Computed values

## Ni5HfAs in P4/mmm
DFT-r2SCAN results
mean density of states in a window of roughly ±0.2 eV centred on EF: 0.477 states/eV per atom

## V3BC3 in Imm2
optB88-vdW results
mean density of states in a window of roughly ±0.2 eV centred on EF: 0.707 states/eV per atom

## alpha-SnO in P4/nmm, -2.4% uniaxial strain along [110]
LDA+SOC results
mean density of states in a window of roughly ±0.2 eV centred on EF: 0.058 states/eV per atom

## Al4PtNiRh2 in Amm2, external pressure of 10 GPa
DFT (LDA) results
remark: doubtful: the average over energy may be far from the value at the Fermi level itself, and can even change the other way
mean density of states in a window of roughly ±0.2 eV centred on EF: 0.370 states/eV per atom

## Co7W in Fm-3m
optB88-vdW results
mean density of states in a window of roughly ±0.2 eV centred on EF: 1.118 states/eV per atom
spin polarisation near the Fermi level: -46.82 %
maximum local spin moment: 1.775 μ_B

## ZrFeMnGe2 in I-4m2, under biaxial strain of +1% in the (110) plane
DFT-r2SCAN results
mean density of states in a window of roughly ±0.2 eV centred on EF: 0.469 states/eV per atom
spin polarisation near the Fermi level: 25.49 %
maximum local spin moment: 3.077 μ_B

## Pb4SiC5 in R3m
MN15-L results
mean density of states in a window of roughly ±0.2 eV centred on EF: 0.358 states/eV per atom

## LiNi2Mn in Fm-3m
PBEsol+SOC results
remark: doubtful
mean density of states in a window of roughly ±0.2 eV centred on EF: 0.361 states/eV per atom

## CuFe2Zr3 in Cmmm, biaxially strained by +2% in the (001) plane, cell otherwise fixed
DFT-r2SCAN results
mean density of states in a window of roughly ±0.2 eV centred on EF: 0.605 states/eV per atom
strain energy per atom: 13.71 meV atom⁻¹
mean biaxial stress (tension positive): 6.576 GPa

## NbCrO3 in R-3
rMS-RPBEl results
mean density of states in a window of roughly ±0.2 eV centred on EF: 0.391 states/eV per atom
spin polarisation near the Fermi level: 53.16 %
maximum local spin moment: 2.624 μ_B

## δ′-niobium nitride, uniaxially strained by -1.5% along [11-20]
DFT-PBEsol results
mean density of states in a window of roughly ±0.2 eV centred on EF: 0.199 states/eV per atom
average Fermi velocity: 4.684 10⁵ m/s
strain energy per atom: 3.881 meV atom⁻¹
uniaxial stress (+ tensile, − compressive): -8.057 GPa

## As2Ga2S3Te3 in R3m
vdW-DF-cx results
mean density of states in a window of roughly ±0.2 eV centred on EF: 0.148 states/eV per atom

## IrSb2 in Fm-3m
rev-vdW-DF2 results
mean density of states in a window of roughly ±0.2 eV centred on EF: 0.469 states/eV per atom
average Fermi velocity: 7.211 10⁵ m/s

## CuRu4 in Immm, under biaxial strain of +2.4% in the (001) plane
AM05 results
mean density of states in a window of roughly ±0.2 eV centred on EF: 1.136 states/eV per atom

## V3Te2Se4 in Cm, +2% uniaxial strain along [010], other dimensions held
optB88-vdW results
mean density of states in a window of roughly ±0.2 eV centred on EF: 0.575 states/eV per atom

## Pb4Ge3Sn in Cmm2, under biaxial strain of +3% in the (100) plane
AM05 results
mean density of states in a window of roughly ±0.2 eV centred on EF: 0.318 states/eV per atom

## Mn2CaP2 in I4/mmm, under biaxial strain of +0.5% in the (001) plane
DFT-r2SCAN results
mean density of states in a window of roughly ±0.2 eV centred on EF: 0.541 states/eV per atom
spin polarisation near the Fermi level: -45.63 %
maximum local spin moment: 1.496 μ_B
observed: Mn2CaP2 (P-3m1): ordered moment 4.2 μB (for Mn, give or take 0.5, at a low temperature, by neutron diffraction, on a single crystal)

## Ag5TiMg4 in P4/mmm
r2SCAN+SOC results
mean density of states in a window of roughly ±0.2 eV centred on EF: 0.408 states/eV per atom
maximum local spin moment: 0.844 μ_B
highest atom-resolved orbital moment mL in absolute value: 0.005 μ_B

## ZnPt6Nb in P4/mmm
DFT-r2SCAN results
mean density of states in a window of roughly ±0.2 eV centred on EF: 0.490 states/eV per atom

## CrZr4N5 in R-3m, +3.6% strain along [0001], no Poisson relaxation
DFT-r2SCAN results
mean density of states in a window of roughly ±0.2 eV centred on EF: 0.286 states/eV per atom
spin polarisation near the Fermi level: -20.20 %
maximum local spin moment: 2.531 μ_B

## Al2Rh3Fe in P4/mmm, under biaxial strain of -2.4% in the (001) plane
DFT-PBEsol results
mean density of states in a window of roughly ±0.2 eV centred on EF: 0.507 states/eV per atom
spin polarisation near the Fermi level: -53.25 %
maximum local spin moment: 3.070 μ_B
magnetocrystalline anisotropy energy (positive for an easy axis): 0.004 meV atom⁻¹
MAE per unit volume (positive for easy-axis anisotropy): 0.045 MJ/m³
orbital part of the moment on the most strongly magnetic element: 0.051 μ_B

## Mn3Ga4 in Immm
DFT-PBEsol results
mean density of states in a window of roughly ±0.2 eV centred on EF: 0.700 states/eV per atom
spin polarisation near the Fermi level: -26.26 %
maximum local spin moment: 2.869 μ_B

## Ba2CuF6 in I4/mmm
OFR2 results
mean density of states in a window of roughly ±0.2 eV centred on EF: 0.093 states/eV per atom
spin polarisation near the Fermi level: -99.98 %
maximum local spin moment: 0.718 μ_B

## PuRu2 in Fd-3m
DFT-PBEsol results
mean density of states in a window of roughly ±0.2 eV centred on EF: 2.484 states/eV per atom
spin polarisation near the Fermi level: 56.85 %
maximum local spin moment: 4.577 μ_B

## Zr2GaB in R-3m, -1% biaxial strain in the (11-20) plane
DFT-HSE06 results
mean density of states in a window of roughly ±0.2 eV centred on EF: 0.358 states/eV per atom
average Fermi velocity: 5.752 10⁵ m/s

## LaMg2Si2 in P4/mmm
DFT-r2SCAN results
mean density of states in a window of roughly ±0.2 eV centred on EF: 0.311 states/eV per atom

## Cu3O2 in R-3m
DFT-r2SCAN results
mean density of states in a window of roughly ±0.2 eV centred on EF: 0.264 states/eV per atom
spin polarisation near the Fermi level: -16.22 %
shear modulus (VRH average): 11.91 GPa
E_Hill: 33.38 GPa
elastic constant C11: 83.79 GPa
elastic constant C12: 65.45 GPa

## Ga3As2Se in P-3m1
DFT (LDA) results
mean density of states in a window of roughly ±0.2 eV centred on EF: 0.388 states/eV per atom

## V3B4 in Immm
LDA (VWN) results
mean density of states in a window of roughly ±0.2 eV centred on EF: 0.417 states/eV per atom

## SrMgZnSi2 in P42/mmc
TM results
mean density of states in a window of roughly ±0.2 eV centred on EF: 0.309 states/eV per atom

## CePt2Zn3 in P6/mmm, -3% biaxial strain in the (0001) plane, other dimensions held
TASK results
mean density of states in a window of roughly ±0.2 eV centred on EF: 0.933 states/eV per atom
spin polarisation near the Fermi level: 52.74 %
maximum local spin moment: 0.566 μ_B

## YIrFeB2 in I-4m2
DFT (LDA) results
mean density of states in a window of roughly ±0.2 eV centred on EF: 0.480 states/eV per atom